Computed values

[B3LYP] CdSb [Pbca, no. 61]: bulk modulus K = 35 GPa
[BEEF-vdW] zircon-type TbVO4: bulk modulus K = 119 GPa [experiment: bulk modulus 122 GPa (zircon, powder, 300 K, high-pressure synchrotron XRD)]
[OFR2, Reuss's bound, as under hydrostatic pressure] bismuthinite (Bi2S3) [Pnma]: bulk modulus K = 30 GPa [experiment: bulk modulus 36.6 GPa (pressure-volume equation of state)]
[optB88-vdW] KPb2Cl5 [P2_1/c, no. 14] (remark: it relaxed far from the starting structure): bulk modulus K = 28 GPa